[DFT (PBE)] GaAl4Sb5 (space group R3m): CBM effective mass = 0.05 m₀
[DFT (PBEsol)] SrCo2O3 (space group Cmmm, orthorhombic), spins ferromagnetic: density of states within about 0.4 eV of the Fermi energy = 0.852 states/eV per atom, spin polarization P close to the Fermi level = -68.42 %, highest spin magnetic moment among all atomic sites = 1.508 μB
[r2SCAN meta-GGA] Hf3Zr3N4O6 (space group Cm), +1% uniaxial strain along [010] (remark: doubtful): CBM effective mass = 0.99 m₀
[MACE-MPA-0 (machine-learned potential)] rock-salt silver chloride (space group Fm-3m, cubic), +1.6% biaxial strain in the (111) plane (remark: without LO-TO splitting): highest optical phonon frequency at Γ = 87 cm^-1; vs experiment: unstrained AgCl (Fm-3m): highest zone-centre phonon = 105 cm⁻¹ (290 K, far-infrared reflection)
[PW91] tantalum diselenide (TaSe2), sheet, +1% uniaxial strain in its plane, at right angles to a shortest lattice vector: density of states within about 0.2 eV of the Fermi energy = 0.798 states/eV per atom
[DFT (PBEsol)] NaAgLi2H8N4 (space group C2, monoclinic), +2.4% uniaxial strain along [001]: E_strain = 0.145 meV per atom, uniaxial tensile stress (negative in compression) = 0.345 GPa
[DFT (PBE)] KScSn2O6 (space group P4/mmm, tetragonal): lowest ω_opt(Γ) (< 0 if imaginary) = -262.8 cm^-1
[DFT (PBE)] rock-salt hafnium carbide, -2.4% biaxial strain in the (001) plane: calculated band-gap energy = 0.00 eV